First-principles data

compound; symmetry; system; theory; theoretical band gap E_g [eV]; measured
LiNiOS; P3m1; (112̄0) facet, 7.5 Å film; BLYP; 0.00; -
ClF₃Li₄; Pm3̄m; -; HSE06@PBE; 9.05; -
ScTlS2; P63/mmc; -; DFT-HSE06; 1.47; band gap = 1.51 eV (optical)
O₈SiSn₂Ti; C2/m; -; GW (G0W0 from PBEsol); 3.53; -
wolframite InO₄Ta; -; (001) facet, 10.3 Å film; BLYP; 2.68; -
tetragonal O₃SrTi; I4/mcm; -; DFT-PBE; 1.78; band gap = 3.22 eV (perovskite, single crystal, 8 K, photoluminescence)
InBGaAl2P5; R3m; -; DFT-HSE06; 0.91; -
AsFNSb₂; C2/m; -; DFT-r2SCAN; 0.45; -
Ge₂O₈SiSn; P1̄; -; PBE0@PBE; 4.52; -
shcherbinaite (O₅V₂); -; (010) facet, 17.5 Å film; DFT-r2SCAN; 1.25; bulk O5V2 (orthorhombic, Pmmn): optical gap = 2.2 eV (single crystal, optical absorption edge)
rock-salt CTa; Fm3̄m; (110) facet, 15.7 Å film; DFT (LDA); 0.00; -
tetragonal SiS2; I-42d; (110) surface, 11.4 Å film; DFT-PBEsol; 2.40; -